First-principles data

Compound & Space group & System & experiment & Theory & Remark & Result \\
\hline
BaCa2F6 (barium calcium fluoride) & P-3m1 & (10-10) face, film 10.5 angstroms in thickness & - & DFT (PBEsol) & - & ionization energy 6.93 eV \\
GeCu2O4 & Fddd & Sb_Ge, 1 of 4 replaced & - & PET-OMat-S (machine-learned potential) & - & substitutional energy 1.18 eV \\
Zn2SeTe & P3m1 & - & - & DFT (PBEsol) & - & lowest zone-center optical phonon frequency (negative if imaginary) 41.37 cm^-1 \\
Se & P3121 & Bi substituting for Se, under -2.25% of biaxial strain in the (0001) plane, 1 in 27 & - & DFT (PBEsol) & - & substitutional energy -0.01 eV \\
Mo3CrN4 (molybdenum chromium nitride) & P-6m2 & (11-20) face, film 4.2 angstroms in thickness & - & DFT (PBE) & doubtful & density of states within about 0.2 eV of the Fermi energy 0.489 states/eV per atom \\
WGeSn & C2/m & (100) surface, 8.6 Å film & - & DFT (PBEsol) & - & density of states within about 0.2 eV of the Fermi energy 0.619 states/eV per atom \\
Na4Mg2SeS3 & Fmm2 & - & - & PBEsol+D3(BJ) & - & calculated energy gap 2.75 eV \\
MgZnO2 (magnesium zinc oxide) & P3m1 & - & MgZnO2 (alloy, P63mc): band gap 4.5 eV (film) & HSE06@PBE & - & calculated largest Eg near the Fermi energy 3.318 eV; calculated occupied-unoccupied gap 3.318 eV \\
diamond (carbon) & - & (111) face, 8.2 Å layer with hydrogen surface passivation & bulk C (diamond, Fd-3m): smallest direct gap 7.3 eV & DFT (PBE) & doubtful & calculated direct band gap 3.852 eV \\
VSn2S6 (vanadium tin sulfide) & C2/m & - & - & DFT (LDA) & - & net spin moment 0.09 μ_B/atom \\
cadmium thiogallate & Fd-3m & - & - & DFT (r2SCAN) & - & a-axis lattice constant 10.42 Å \\
chromium thiophosphate & - & isolated sheet & - & hybrid DFT (HSE06) & - & calculated energy gap 2.38 eV \\